Q: What does r2SCAN+D3(BJ) give for monoclinic benzene (C$_{6}$H$_{6}$) (P2$_{1}$/c) (under biaxial strain of -1.5% in the (001) plane)?
A: The cell volume per atom is 9.0 Å³ per atom.
Experiment gives unstrained C6H6 (P21/c) a volume of 9.30 Å³/atom (298 K, diffraction).

Task: estimate the SevenNet-l3i5 (machine-learned potential) result for cubic BaTiO3 (Pm-3m).
Answer: cell volume per atom 13.1 Å³ per atom
When it is measured, the volume is 12.87 Å³/atom (diffraction).

Q: What does GGA-PBEsol give for trigonal MgCdBe$_{2}$Se$_{4}$ (P3m1)?
A: The softest optical mode frequency at q = 0 (negative if unstable) is 27.27 1/cm, the mean clamped-ion dielectric constant is 6.170 and the n$_{∞}$ (orientational average) is 2.484.

Task: estimate the rev-vdW-DF2 result for rhombohedral zirconium diselenide (R$\bar{3}$m).
Answer: G$_{Hill}$ 14.88 GPa, polycrystalline Young's modulus (Hill) 38.52 GPa, C$_{11}$ 103.7 GPa, C$_{12}$ 21.87 GPa, C$_{13}$ 9.17 GPa and C$_{33}$ 34.65 GPa